Simulation summary

* Cs2BaMnBr6 (P-3m1): MACE-MPA-0 (machine-learned potential) atomic volume 43.4 Å3/atom
* Ge₂BiSbSe₅ (Cm, no. 8): DFT (PBEsol) atomic volume 25.8 Å3/atom
* SrGa₃Al₄ (P4/mmm, no. 123): DFT-LDA atomic volume 19.6 Å3/atom
* BAl₄PSb₄ (R3m, no. 160): r²SCAN+SOC atomic volume 25.3 Å3/atom
* RuCo₂Ag (P3m1, no. 156), under an applied pressure of 3 GPa: r2SCAN meta-GGA atomic volume 13.0 Å3/atom
* CuCdHgAs₂O₈ (P1, no. 1): HSE06 hybrid DFT atomic volume 14.2 Å3/atom
* HfZr2Se3Te3 (P31m): r²SCAN+D3(BJ) atomic volume 28.2 Å3/atom
* HgIn₂Te₃Se (Cm, no. 8): AM05 atomic volume 34.1 Å3/atom
* MgZnIn (F-43m): MS2 atomic volume 21.2 Å3/atom
* Si₆C₃Sn₂Ge (Fmm2, no. 42): DFT-LDA atomic volume 17.2 Å3/atom
* Sc₂SbS (P6̄m2, no. 187): DFT-LDA atomic volume 20.4 Å3/atom
* NiAu₂Zn (Fm3̄m, no. 225): PET-OMat-S (machine-learned potential) atomic volume 15.1 Å3/atom
* ordered In₀.₅Ga₀.₃₇₅Al₀.₁₂₅Sb (P4̄m2, no. 115): DFT (PBEsol) atomic volume 31.6 Å3/atom
* chalcopyrite CdSiAs₂ (I4̄2d, no. 122): DFT-LDA atomic volume 23.0 Å3/atom
* ZnCdSn₃O₈ (Cm, no. 8): WC atomic volume 13.3 Å3/atom
* RbSrAs (P4/nmm): r2SCAN meta-GGA atomic volume 39.7 Å3/atom
* Y₂HfP₃ (I4/mmm, no. 139): rev-vdW-DF2 atomic volume 20.6 Å3/atom
* ordered Cd₀.₂₅Zn₀.₇₅Se₀.₂₅Te₀.₇₅ (Amm2, no. 38): DFT (PBEsol) atomic volume 27.9 Å3/atom
* BaLa2SnO6 (R3), -3% uniaxial strain along [0001]: r²SCAN+SOC atomic volume 16.6 Å3/atom
* Ti₄WRu₃ (P4/mmm, no. 123): DFT-LDA atomic volume 14.2 Å3/atom
* hexagonal WC (P6̄m2, no. 187): DFT (PBEsol) atomic volume 10.3 Å3/atom [measured: volume 10.38 Å³/atom (diffraction)]
* SiSSe (Ima2, no. 46): PBEsol+D3 (remark: doubtful: it relaxed to a cell whose proportions differ from the given one's by over 8%) atomic volume 24.5 Å3/atom
* ZrCoNiZn (F4̄3m, no. 216), uniaxially strained by +1% along [111]: DFT-LDA atomic volume 13.1 Å3/atom
* RbIBrCl (R3m, no. 160): PET-MAD-S 1.6 (machine-learned potential) atomic volume 36.2 Å3/atom